Computed values

* ordered In$_{0.75}$Ga$_{0.25}$Se (Cm, no. 8), +2.4% uniaxial strain along [010]: PBE+D3(BJ) cell volume per atom 28.4 Å^3/atom
* SnSi5 (P3m1): DFT (LDA) cell volume per atom 21.5 Å^3/atom
* Ba3In2O5F2 (I4/mmm): LAK cell volume per atom 17.1 Å^3/atom
* Pb$_2$AlNbO$_6$ (P4/mmm, no. 123), +3.6% biaxial strain in the (110) plane: DFT-PBEsol cell volume per atom 12.7 Å^3/atom
* silver aluminum telluride (AgAlTe$_2$) (Amm2, no. 38): DFT (LDA) cell volume per atom 25.6 Å^3/atom [measured: AgAlTe2 (I-42d): volume = 29.31 Å³/atom (diffraction)]
* YSc$_2$In$_2$N$_5$ (Immm, no. 71), +2% biaxial strain in the (100) plane: DFT-PBEsol cell volume per atom 12.8 Å^3/atom
* HfZr$_3$C$_3$N (R3m, no. 160), +1.6% biaxial strain in the (0001) plane: DFT-PBEsol cell volume per atom 12.7 Å^3/atom
* GaAl$_2$N$_2$As (P3m1, no. 156): DFT-PBE cell volume per atom 14.3 Å^3/atom
* In$_2$CoNiBi$_2$ (R3m, no. 160), +2.25% uniaxial strain along [0001]: PET-OMat-S (machine-learned potential) cell volume per atom 22.2 Å^3/atom
* CoNiCuAl$_3$ (Cmcm, no. 63), at 6 GPa: PET-OMAD-S (machine-learned potential) cell volume per atom 11.7 Å^3/atom
* Mg$_3$H$_4$O$_5$ (P-3m1, no. 164): PBEsol+D3 cell volume per atom 7.9 Å^3/atom
* Sc$_5$AlN$_6$ (P2/m, no. 10): DFT-PBEsol cell volume per atom 10.7 Å^3/atom
* TiNbO4 (I-4m2): DFT-PBE cell volume per atom 12.6 Å^3/atom
* PtPdNi$_2$Ge$_4$ (Pm, no. 6): DFT-PBE cell volume per atom 15.3 Å^3/atom
* In$_4$Te$_2$SeS (P3m1, no. 156): PBE+D3(BJ) cell volume per atom 31.4 Å^3/atom
* chalcopyrite lithium indium telluride (I-42d, no. 122): DFT-r2SCAN cell volume per atom 33.4 Å^3/atom
* PbAs$_2$S$_4$ (Pnma, no. 62), at 1.5 GPa: PET-MAD-S 1.6 (machine-learned potential) cell volume per atom 22.3 Å^3/atom [measured: PbAs2S4 (Pnma) at ambient pressure: volume = 23.16 Å³/atom (diffraction)]
* tetragonal zirconium oxysulfide (P4/nmm, no. 129): PET-OMAD-S (machine-learned potential) cell volume per atom 13.4 Å^3/atom [measured: ZrOS (P213): volume = 15.40 Å³/atom (diffraction)]
* In$_3$GaPAs$_3$ (Pmm2, no. 25), +1.5% uniaxial strain along [100]: PET-OMat-S (machine-learned potential) cell volume per atom 27.6 Å^3/atom
* HfSi$_2$C$_3$ (P3m1, no. 156): DFT-PBE cell volume per atom 12.9 Å^3/atom
* AlGaAsP (Pmm2, no. 25): DFT-r2SCAN cell volume per atom 21.6 Å^3/atom
* Al6N5P (P3m1): DFT-PBEsol cell volume per atom 11.7 Å^3/atom
* titanium dioxide (TiO$_2$) (P3$_2$21, no. 154): DFT-r2SCAN cell volume per atom 19.7 Å^3/atom [measured: TiO2 (P42/mnm): volume = 10.41 Å³/atom (diffraction)]
* ordered Sn$_{0.25}$Ge$_{0.75}$Te (C2/m, no. 12): PET-MAD-S 1.6 (machine-learned potential) cell volume per atom 28.1 Å^3/atom
* wurtzite CdO (P63mc), -1% biaxial strain in the (11-20) plane: DFT-PBE cell volume per atom 17.0 Å^3/atom [measured: unstrained CdO (Fm-3m): volume = 12.95 Å³/atom (diffraction)]
* Rb2GeS3 (C2/m), -1% biaxial strain in the (100) plane: DFT-PBE cell volume per atom 31.8 Å^3/atom [measured: unstrained Rb2GeS3 (C2/m): volume = 30.40 Å³/atom (296 K, diffraction)]
* Na$_2$Bi$_2$S$_3$Se (Imm2, no. 44), +1.6% uniaxial strain along [001]: PET-OMat-S+D3(BJ) (machine-learned potential) cell volume per atom 23.8 Å^3/atom
* In5NAs4 (Cm): DFT-PBE cell volume per atom 26.3 Å^3/atom
* Ba$_2$SrZr$_3$O$_9$ (P4/mmm, no. 123): SevenNet-l3i5 (machine-learned potential) cell volume per atom 15.2 Å^3/atom
* niobium pentoxide (Nb$_2$O$_5$) (I4/mmm, no. 139), at 2 GPa: PET-OMAD-S (machine-learned potential) cell volume per atom 18.6 Å^3/atom [measured: Nb2O5 (C2/c) at ambient pressure: volume = 11.91 Å³/atom (diffraction)]
* In4Ga3As3Sb4 (Cm), at 3 GPa: PET-OMat-S (machine-learned potential) cell volume per atom 28.9 Å^3/atom
* Li$_3$Te$_4$TaO$_{12}$ (P1, no. 1), -2.25% biaxial strain in the (001) plane: SevenNet-0 (machine-learned potential) cell volume per atom 14.4 Å^3/atom